First-principles data

At the r²SCAN level, Pt4CuGa (C2/m) shows a volume per atom of 14.4 Å^3/atom.
At the PET-OMAD-S (machine-learned potential) level, Cs2PdTe2 (C2/m) shows a volume per atom of 37.1 Å^3/atom.
At the HSE level, Ag2In2Te3Se (C2) shows a volume per atom of 32.6 Å^3/atom.
According to GGA-PBEsol, ordered Ba0.5Sr0.5Ir (Pmc21) has a volume per atom of 28.3 Å^3/atom.
At the GGA-PBEsol level, LaCr2Si2C (P4/mmm) shows a volume per atom of 14.1 Å^3/atom.
According to GGA-PBEsol, Ti4Zn2Al3Ga3 (Cm) has a volume per atom of 15.1 Å^3/atom.
According to GGA-PBEsol, Ta4GaGeC2 (P-6m2) has a volume per atom of 14.0 Å^3/atom.
At the r²SCAN level, Hg3Zn3S4Te2 (Cm) shows a volume per atom of 25.7 Å^3/atom.
According to r²SCAN, ordered Ga0.4Al0.6P (Cm) has a volume per atom of 20.4 Å^3/atom.
At the GGA-PBEsol level, TiRu3RhAl3 (P4mm) shows a volume per atom of 13.5 Å^3/atom.
According to WC, AgInSn (F-43m) has a volume per atom of 24.6 Å^3/atom.
According to r²SCAN, BaAgBi (P4/nmm) has a volume per atom of 33.2 Å^3/atom. Experiment gives BaAgBi (P63/mmc) a volume of 32.39 Å³/atom (diffraction).
At the rev-vdW-DF2 level, ordered WS1.5Se0.5 (P21/m) shows a volume per atom of 18.7 Å^3/atom.
At the GGA-PBEsol level, In8AlGaAs10 (Cm) shows a volume per atom of 27.0 Å^3/atom.
At the SevenNet-0 (machine-learned potential) level, Y3In2N5 (Immm) shows a volume per atom of 14.2 Å^3/atom.
At the GGA-PBEsol level, Na3Li3Zn2NiO6 (P31m) shows a volume per atom of 10.8 Å^3/atom.
At the GGA-PBEsol level, Rb2AgCoCl6 (P-3m1) shows a volume per atom of 26.5 Å^3/atom.
According to rigid-ion Morse (force field), TiSi2O6 (Cc) (remark: doubtful: it relaxed to a cell whose proportions differ from the given one's by over 8%) has a volume per atom of 13.6 Å^3/atom.
At the r²SCAN+D3(BJ) level, AgF2 (Immm) shows a volume per atom of 13.7 Å^3/atom. Experiment gives AgF2 (Pbca) a volume of 13.80 Å³/atom (diffraction).
According to N12, Hf2Pt2InSb (I-42d) has a volume per atom of 20.7 Å^3/atom.
At the GGA-PBEsol level, TbTaO4 (C2/c) shows a volume per atom of 12.3 Å^3/atom.
At the HSE level, Zr3Ti3CoSe2 (P-62m) shows a volume per atom of 17.1 Å^3/atom.
According to PET-OMat-S (machine-learned potential), LiMgPdSn-type MnFeCoSi has a volume per atom of 11.0 Å^3/atom.
According to GGA-PBEsol, SnGePt2O8 (Immm) has a volume per atom of 10.8 Å^3/atom.